Calculated properties

A neutral O vacancy in BiTiNbO6 (Pna21) was studied in r²SCAN+U, where its change in total supercell magnetisation on introducing a vacancy equals 0.00 μB.
Within r²SCAN, Cu₂ZnIn₂S₅ (Cm, No. 8) is found to have a minimum swap energy ΔE_swap over pairs of unlike atoms of 0.02 eV.
Within r²SCAN, Ca₂RuGe₂ (C2/m, No. 12) is found to have a modulus of rigidity (G) of 41 GPa and an elastic modulus of 101 GPa.
Sr₁₂Co₆GeSi₁₁O₄₂ (P1, No. 1) was studied in r²SCAN+U, where its E_f equals -2.97 eV atom⁻¹.
MgZn4O5 (P3m1) was studied in HSE, where its calculated direct gap Eg^dir equals 2.73 eV. Experimentally, Zn0.8Mg0.2O (alloy, Fm-3m) has a smallest direct gap of 4.73 eV (film, abstract says band gap).
Within HSE, ordered Hf₀.₅Zr₀.₅Se₀.₅S₂.₅ (Pm, No. 6) is found to have a calculated direct gap Eg^dir of 1.91 eV and a bandgap calculated with spin–orbit coupling (SOC) of 1.80 eV.
Within HSE, RuAsTe (P2₁/c, No. 14) is found to have a calculated direct gap Eg^dir of 1.85 eV.
Within r²SCAN, Ni₂Os (Immm, No. 71) is found to have an E_f of 0.17 eV atom⁻¹.
The (111) surface of Cs3IO5 (Cmcm) was studied in r²SCAN, where its γ_surf equals 0.27 J/m2.
Within r²SCAN, the (301) surface of Nb5Pd4P4 (I4/m) is found to have a γ_surf of 1.75 J/m2.
Within r²SCAN, the (3-2-11) surface of Dy2Rh12As7 (P-3) is found to have an O adsorption energy (r2SCAN) of -0.47 eV, an energy of adsorption of CO (r²SCAN meta-GGA) of -2.48 eV and a r²SCAN adsorption energy difference ΔE_O − ΔE_CO of 2.01 eV.
ordered Mg₀.₅Hg₀.₅O (R-3m, No. 166) was studied in r²SCAN+rVV10, where its Debye average elastic wave velocity (vm) equals 1.25 km/s, its maximum speed of sound in any direction equals 7.42 km/s, its lowest elastic wave velocity along any direction equals 0.37 km/s, its longitudinal acoustic impedance of the polycrystalline aggregate equals 34.7 MRayl and its amorphous limit of the lattice thermal conductivity at room temperature from the Cahill model equals 0.73 W m⁻¹ K⁻¹.
Within r²SCAN+rVV10, AgHg₂AlTe₄ (I-42m, No. 121) is found to have a volume per atom of 32.4 Å^3/atom.
YSc₄Zr (Amm2, No. 38) was studied in GGA-PBEsol, where its K0 equals 59 GPa.
The (103) surface plane of SrPt₅Si₂ (Immm, No. 71) was studied in r²SCAN, where its γ_surf equals 1.17 J/m2.
Ca₂Pd₂Al (C2/c, No. 15) was studied in r²SCAN, where its volume per atom equals 21.7 Å^3/atom.
The (100) surface plane of Pb₃O₄ (Pbam, No. 55) was studied in r²SCAN, where its γ_surf equals 0.32 J/m2.
Within r²SCAN, CuMg2InSe4 (I-42m) (remark: no self-trapped carrier was found) is found to have a hole self-trapping energy of 0.00 eV.
Within HSE, Mg3Te2Se (Cmc21) is found to have a calculated band gap of 3.37 eV.
CuGe₂As₃ (Cc, No. 9) was studied in r²SCAN (remark: 28% if the elements aren't told apart), where its relative area of the most exposed facet family in the Wulff construction equals 15 %.
Within B3LYP, Mg₈Hg₇SiO₁₆ (C2/m, No. 12) is found to have a magnetic moment per atom of 0.00 μB per atom.
Within GGA-PBEsol, CoSn₂ (I4/mcm, No. 140) is found to have a magnetic moment per atom of 0.00 μB per atom.
The (0001) surface of CaNi2Si (P63/mmc) was studied in RPA, on RPBE's structures, where its ΔE_ads of OH at the RPA level equals -2.41 eV.
MoGa2 (Cmcm) was studied in r²SCAN, where its magnetic moment per atom equals 0.00 μB per atom.